Simulation summary

monoclinic Zn4SrBaO6 (No. 12)
functional: rigid-ion Morse (force field)
remark: doubtful: it relaxed to a cell whose proportions differ from the given one's by over 8%
average volume per atom: 13.1 Å^3/atom

hexagonal Fe4BaO7 (No. 176), +1.5% uniaxial strain parallel to [1-100]
functional: DFT-HSE06
remark: not the ground state
total magnetic moment per atom: 1.67 μB/atom

rhombohedral Ta (No. 166)
functional: SevenNet-0 (machine-learned potential)
average volume per atom: 18.8 Å^3/atom
measured: Ta (P-421m): volume 18.44 Å³/atom (295 K, diffraction)

ScCr5 (C2/m)
functional: DFT-HSE06
DOS within ~0.2 eV of EF: 0.627 states/eV per atom

CBr4 (C2/c), at 8 GPa
functional: HSE06+D3
average volume per atom: 21.5 Å^3/atom

tetragonal Zn8Si (No. 139)
functional: PET-OMAD-S (machine-learned potential)
average volume per atom: 14.3 Å^3/atom

Cd2GeO4 (I4/mmm)
functional: DFT-HSE06
strong-absorption onset (α = 10 μm⁻¹): 3.864 eV
reflectance R at λ = 589 nm: 12.38 %
index of refraction at 589 nm: 2.086
absorption index k at 589 nm: 0.000
index of refraction at 193 nm: 2.050
absorption index k at 193 nm: 0.565

triclinic Fe7PdPt4 (No. 2)
functional: DFT-PBEsol
DOS within ~0.4 eV of EF: 0.977 states/eV per atom
spin polarization ratio near the Fermi energy: -41.88 %
highest spin magnetic moment among all atomic sites: 2.771 μ_B

Ca3ZnO (Pm-3m)
functional: AM05
remark: without LO-TO splitting
highest optical phonon frequency at Γ: 283 cm⁻¹

cubic RuNi (No. 221)
functional: DFT-r2SCAN
average volume per atom: 12.1 Å^3/atom

tetragonal AlV2 (No. 139)
functional: DFT-PBEsol
C13: 102.0 GPa
C33: 245.9 GPa
C44: 123.3 GPa
Poisson's ratio νH in the Hill approximation: 0.246
longitudinal wave speed cL in a polycrystal: 7.488 km/s
shear sound speed (polycrystalline): 4.346 km/s

ZrAl3-type Pd3In (I4/mmm), +1% biaxial strain in the (001) plane
functional: DFT-r2SCAN
average volume per atom: 16.1 Å^3/atom